DFT results

Task: estimate the PET-OMat-S (machine-learned potential) result for LaYO₃ (space group Cm) ((001) biaxial strain, ε = -1%).
Answer: atomic volume 15 Å³/atom

Q: What does r2SCAN give for Ni₆Si₂Ge (space group P6̄)?
A: The atomic volume is 11 Å³/atom.

Q: What does PBEsol give for KRbAl2Ge2O8 (space group P3) (+1% biaxial strain in the (0001) plane)?
A: The atomic volume is 16 Å³/atom.

Q: What does GFN1-xTB (tight binding) give for NbMo3SSe7 (space group P3m1)?
A: The atomic volume is 19 Å³/atom.

Task: estimate the PBE result for SrPbTi2O6 (space group P4mm).
Answer: atomic volume 13 Å³/atom

Task: estimate the MEAM (force field) result for MnFe₂Co (space group P2/m) ((001) biaxial strain, ε = -1%).
Answer: atomic volume 11 Å³/atom

Q: What does r2SCAN+rVV10 give for WMo₇Ir₅Pt₃ (space group Pm) (uniaxial [001] strain of -1%)?
A: The atomic volume is 15 Å³/atom.

Task: estimate the MACE-MPA-0 (machine-learned potential) result for Ti₂Nb₂MoC₅ (space group R3̄m).
Answer: atomic volume 11 Å³/atom

Q: What does PET-OMat-S (machine-learned potential) give for MgS₃ (space group P4̄2₁m) (remark: doubtful: it relaxed to a cell whose proportions differ from the given one's by over 8%)?
A: The atomic volume is 26 Å³/atom.

Task: estimate the rev-vdW-DF2 result for PtPdSe₄ (space group P2₁/c) (uniaxial [010] strain of +1%).
Answer: atomic volume 22 Å³/atom

Q: What does PET-OMAD-S+D3(BJ) (machine-learned potential) give for WMoS₄ (space group P6̄m2) (uniaxial [112̄0] strain of -1.2%)?
A: The atomic volume is 16 Å³/atom.

Q: What does LDA give for TiWO₅ (space group I4mm) (at p = 6 GPa)?
A: The atomic volume is 16 Å³/atom.

Task: estimate the SevenNet-l3i5 (machine-learned potential) result for SrZrCo4Ge4 (space group C2/m).
Answer: atomic volume 16 Å³/atom

Task: estimate the GFN1-xTB (tight binding) result for MoSSe (space group P-6m2) (remark: doubtful: it relaxed to a cell whose proportions differ from the given one's by over 8%).
Answer: atomic volume 19 Å³/atom

Q: What does r2SCAN give for RuIr (space group R3̄m)?
A: The atomic volume is 14 Å³/atom.

Experimentally, W (Im-3m) has a volume of 15.85 Å³/atom (diffraction).
Q: What does LDA give for W (space group Im-3m)?
A: The atomic volume is 15 Å³/atom.